Ge3Si5Sn8 (Pm) by r2SCAN → calculated electronic band gap 0.00 eV
NpPt2Ge2 (I4/mmm) by HISS (remark: not the ground state; doubtful: it relaxed to a cell whose proportions differ from the given one's by over 8%) → average volume per atom 18.9 Å³/atom
Al4As4InP (Imm2) by PBEsol → B_0 71 GPa
Cd7MgS6Se2 (P3m1) by r2SCAN → CBM effective mass 0.16 m0
Ti2VSe6 (C2/m) by r2SCAN+rVV10 → calculated electronic band gap 0.00 eV
AgCMnSc2 (P4/mmm) by PET-OMat-S (machine-learned potential) (remark: not the ground state) → average volume per atom 15.8 Å³/atom
Ba2CoCuN (P4/mmm) by BEEF-vdW → ΔH_f -0.29 eV atom⁻¹
InNPb (P4/nmm) by rev-vdW-DF2 → calculated electronic band gap 0.00 eV
HfNiSi2 (Cmcm) by HSE06 → electronic density of states near the Fermi level (within about 0.2 eV) 0.153 states/eV per atom
CrTiZr (Imma) by PBEsol → average volume per atom 16.3 Å³/atom
FePd (Pm-3m) by SCAN (remark: not the ground state) → net magnetic moment μ 1.77 μB per atom; vs measured: FePd (disordered fcc, Fm-3m): saturation moment per atom = 1.5 μB (298 K, atomically disordered)
Se2W (R-3m) by rev-vdW-DF2 → average volume per atom 20.2 Å³/atom; vs measured: Se2W (P63/mmc): volume = 20.15 Å³/atom (diffraction)
B5AlN4P2 (R3) by PET-OMAD-S (machine-learned potential) → lowest zone-center optical phonon frequency (negative if imaginary) 219.6 cm-1
Al4As7B3 (R3m) by LDA (remark: doubtful: it includes the strain energy of another functional's geometry) → ΔH_f -0.08 eV atom⁻¹
wurtzite HgS (P63mc) by PBEsol → average volume per atom 25.5 Å³/atom; vs measured: HgS (F-43m): volume = 25.05 Å³/atom (diffraction)
Co4Zn (I4/m), 120° spiral magnetic order by rVV10 → net magnetic moment μ 0.00 μB per atom
GaNiS8W4 (F-43m) by optB86b-vdW → electronic density of states near the Fermi level (within about 0.4 eV) 0.443 states/eV per atom
BaFRbTe (P4/nmm) by HSE06 → calculated minimum direct band gap 2.595 eV
NaSbSr (P63/mmc) by HSE06 → unit cell dimension a 5.652 angstrom, lattice constant c 6.907 angstrom, theoretical density 4.038 g cm⁻³, mean nearest-neighbor separation 3.327 angstrom, shortest Sb–X distance (X in the first shell) 3.263 angstrom, distance from antimony to the furthest atom in its first coordination sphere 3.692 angstrom
Ag2HgSSiTe3 (Cm) by PBEsol → transverse acoustic velocity v_T in polycrystalline form 1.357 km/s, Debye characteristic temperature from elastic data 149.2 K
double perovskite BiCl6Cs2Cu by HSE06 → average volume per atom 29.6 Å³/atom
Mo3S2Se2Te2 (Cm), under 1.5 GPa by rVV10 → average volume per atom 21.3 Å³/atom
Sc2ZrTaN4 (P2/m) by PET-OMat-S (machine-learned potential) (remark: without LO-TO splitting) → top zone-centre optical mode 564 cm-1
C4OS5 (Pc), at 2 GPa by r2SCAN+D4 → average volume per atom 16.2 Å³/atom; vs measured: C4OS5 (Pc) at ambient pressure: volume = 18.66 Å³/atom (294 K, diffraction)
BrCsF2 (R-3m), with the lattice vectors of RbBrF2 by r2SCAN → calculated minimum direct band gap 3.753 eV
Al2Ir3Sr (P6/mmm) by PBEsol → average volume per atom 17.4 Å³/atom
Cr4Mo2W (R-3m) by r2SCAN → electronic density of states near the Fermi level (within about 0.2 eV) 0.609 states/eV per atom
As4HgMg4Zn (P3m1), uniaxial strain ε = -3% along [0001] by r2SCAN → average volume per atom 20.5 Å³/atom
Ge2SeSn2Te3 (I4/mmm) by r2SCAN → unit cell dimension a 6.088 angstrom, lattice constant c 12.23 angstrom, theoretical density 6.185 g cm⁻³, mean nearest-neighbor separation 3.009 angstrom
AlCaGaPt2 (P4/nmm), with the lattice vectors of CaPt2AlSi by PBEsol → mean nearest-neighbor separation 2.591 angstrom, average Ga-site bond length (5 nearest neighbors) 2.479 angstrom
ZnSnSeTe (P3m1) by r2SCAN+rVV10 → average volume per atom 29.3 Å³/atom
V4Se7S (P3m1), no spin by LDA (remark: doubtful: it includes the strain energy of another functional's geometry) → energy difference E − E_FM (reference initialized as FM) -81.44 meV per V atom